Calculated properties

- Co3Pt2Ni3 (P-4m2), under biaxial strain of +2% in the (001) plane: LDA net spin moment 0.95 μB per atom
- Sn2Si (Imma): WC density of states N(E) averaged over approximately E_F ± 0.2 eV 0.100 states/eV per atom
- TiAgGa2 (Fm-3m): SCAN net spin moment 0.34 μB per atom
- TaNbW2O8 (Pm), +2% uniaxial strain along [001]: r²SCAN a-axis length 4.893 Å, b 2.762 Å, lattice constant c 10.14 Å, crystallographic density D_x 9.326 g/cm³, mean NN distance 1.985 Å, smallest first-neighbour distance of niobium 2.019 Å
- BaPbZr2O6 (Pmm2), +1.6% uniaxial strain along [001], other dimensions held: GGA-PBE elastic strain energy 1.938 meV atom⁻¹, axial stress under uniaxial loading (tensile positive) 2.365 GPa
- TiSiO4 (P-6m2), +0.5% axial strain in the [11-20] direction: PET-OMat-S (machine-learned potential) elastic strain energy 0.129 meV atom⁻¹, axial stress under uniaxial loading (tensile positive) 0.395 GPa
- SrCaCu2Se4 (P4/mmm): GGA-PBE density of states N(E) averaged over approximately E_F ± 0.2 eV 0.314 states/eV per atom
- GaAl2P3 (P3m1), fixed InAl2P3 cell: HSE06 theoretical E_g 2.39 eV
- NiPt3Si4 (Pm): MACE-MPA-0 (machine-learned potential) ΔH_f -0.64 eV/atom
- wurtzite AlN, [0001] axis strained by +1%, remaining dimensions unchanged: GGA-PBE average electronic part of the relative permittivity 4.497 [experiment: unstrained AlN (P63mc): electronic permittivity 4.6]
- gamma-CuI (F-43m), -2% biaxial strain in the (111) plane: RPBE+U atomic volume 29.6 Å³/atom [experiment: unstrained CuI (F-43m): volume 27.74 Å³/atom (diffraction)]
- GaIn3N4 (P-43m): PBEsol+D3(BJ) (remark: without LO-TO splitting) highest-frequency Γ mode without LO–TO splitting 633 cm-1
- Ag2CuSn (P21/m), -0.5% axial strain in the [001] direction: GGA-PBE density of states N(E) averaged over approximately E_F ± 0.2 eV 0.248 states/eV per atom
- La3ReO8 (Cmcm): GGA-PBEsol atomic volume 13.8 Å³/atom [experiment: La3ReO8 (P21/m): volume 13.90 Å³/atom (diffraction)]
- Fe2O3 (R-3c), -4.5% biaxial strain in (0001), no Poisson relaxation: GGA-PBEsol (remark: doubtful) elastic strain energy 76.10 meV atom⁻¹
- Ti2Nb3VN6 (Cm), under biaxial strain of -2% in the (001) plane: GGA-PBE a-axis length 9.544 Å, b 4.229 Å, lattice constant c 6.178 Å, crystallographic density D_x 7.140 g/cm³, mean NN distance 2.080 Å, smallest first-neighbour distance of nitrogen 2.030 Å
- Ga2BP3 (Imm2): GGA-PBEsol directional harmonic mean hole mass ⟨1/m_h*⟩⁻¹ 0.240 m0
- Ag3Ga4 (I4/mmm): r²SCAN density of states N(E) averaged over approximately E_F ± 0.2 eV 0.270 states/eV per atom
- In5Bi3 (I4/mcm), at 1 GPa: r²SCAN relative volume change -2.151 %
- CsRbGe2I6 (P4/mmm): PET-OMat-S+D3(BJ) (machine-learned potential) lowest zone-center optical phonon frequency (negative if imaginary) -93.97 cm-1
- rock-salt LaAs (Fm-3m), +4.5% biaxial strain in the (001) plane: PBE+SOC (remark: doubtful) density of states N(E) averaged over approximately E_F ± 0.2 eV 0.078 states/eV per atom
- TaReSe4 (P-6m2): PBE+D3(BJ) density of states N(E) averaged over approximately E_F ± 0.2 eV 0.774 states/eV per atom
- Ta3S4 (C2/m), +2% axial strain in the [100] direction: r²SCAN density of states N(E) averaged over approximately E_F ± 0.2 eV 0.385 states/eV per atom
- Ru2Co2NiSi10 (R3m), +1.5% uniaxial strain along [0001]: GGA-PBE theoretical E_g 0.00 eV